Formula & Symmetry & Case & Functional & Remark & Result & expt. \\
\hline
SrNb3O6 & P63/mcm, hexagonal & (0001) face & r2SCAN meta-GGA & - & work function 1.63 eV & - \\
Mg13NbV6F40 & Pmmm, orthorhombic & - & r2SCAN+U & the magnetic order is undecided & largest site-resolved magnetic moment 2.28 μ_B; net magnetization 0.05 T; FM stabilisation energy against the most favourable competing order -25 meV per magnetic atom & - \\
Hf2IrZn & Fm-3m, cubic & (110) face & r2SCAN meta-GGA & - & work function 4.12 eV & - \\
Sr3La3Sc3Ge2SiO18 & P3, trigonal & (10-10) face & r2SCAN meta-GGA & - & surface energy per unit area 1.34 J m-2 & - \\
MnV2O7 & C2/c & - & r2SCAN+U & - & elastic shear modulus 82 GPa; Young's modulus 202 GPa & - \\
RbHg4In2Ga3Se6S6 & P1, triclinic & - & r2SCAN meta-GGA & - & average volume per atom 26.8 Å3/atom & - \\
β-ZnP2 & P21/c, monoclinic & - & derived from a search for surface states (r2SCAN) & - & fraction of the bulk semilocal band gap retained at the surface 100 % & - \\
NbO2 & I41/amd, tetragonal & (102) face & r2SCAN meta-GGA & - & surface energy per unit area 1.10 J m-2 & - \\
NaBa2BiTe & P4/nmm, tetragonal & - & r2SCAN+rVV10 & - & magnetic moment 0.00 μ_B/atom & - \\
Nb7Ir22Zn7 & Pmmm, orthorhombic & - & r2SCAN meta-GGA & - & formation enthalpy -0.53 eV/atom & - \\
ordered Cs0.5K0.5InF3 & Pc, monoclinic & - & r2SCAN+rVV10 & - & magnetic moment 0.00 μ_B/atom & - \\
ErHfN2 & Fd-3m, cubic & neutral vacancy on the N sublattice & r2SCAN meta-GGA & 4f moments left out & vacancy-induced change in total magnetic moment 0.00 μ_B & - \\
TaW2Pd & P42/mmc & (102) surface & r2SCAN meta-GGA & - & surface energy per unit area 2.75 J m-2 & - \\
TlB3O5 & P212121, orthorhombic & - & r2SCAN meta-GGA & - & ε_elec from r2SCAN 3.07 & - \\
LiLu3Cu2S6 & P31m, trigonal & - & r2SCAN meta-GGA & - & average volume per atom 19.9 Å3/atom & - \\
ScGaTe3 & R3m & - & HSE06 hybrid DFT & - & calculated lowest direct bandgap 0.77 eV; calculated fundamental gap including spin–orbit effects 0.35 eV & - \\
InGa2S3 & C2/c, monoclinic & - & the study of doping limits (r2SCAN+rVV10, against HSE06's band edges) & - & lowest Fermi level attainable by p-type doping, referenced to the VBM -0.11 eV & - \\
CaMgSe2 & R-3m & - & r2SCAN meta-GGA & - & average volume per atom 23.2 Å3/atom & - \\
ThFe2Ga2C & P4/mmm & - & r2SCAN meta-GGA & - & average volume per atom 14.9 Å3/atom & - \\
Zn(OH)2 & P212121, orthorhombic & - & r2SCAN+rVV10 & - & average volume per atom 10.3 Å3/atom & volume 10.66 Å³/atom (120 K, diffraction) \\
Be4Si3BC3N & R3m, rhombohedral & - & r2SCAN meta-GGA & - & mass per unit volume 2.89 g/cm³; decomposition energy (negative if stable) 59 meV atom⁻¹; cohesive energy per atom 5.62 eV/atom & - \\
BaPtO3 & Pm-3m & - & r2SCAN meta-GGA & - & elastic shear modulus 72 GPa; Young's modulus 188 GPa & - \\
BiRuS & Pbca, orthorhombic & (010) face & r2SCAN meta-GGA & - & surface energy per unit area 0.93 J m-2 & - \\
NaCuTa2N4 & P-3m1, trigonal & - & r2SCANh & - & magnetic moment 0.00 μ_B/atom & - \\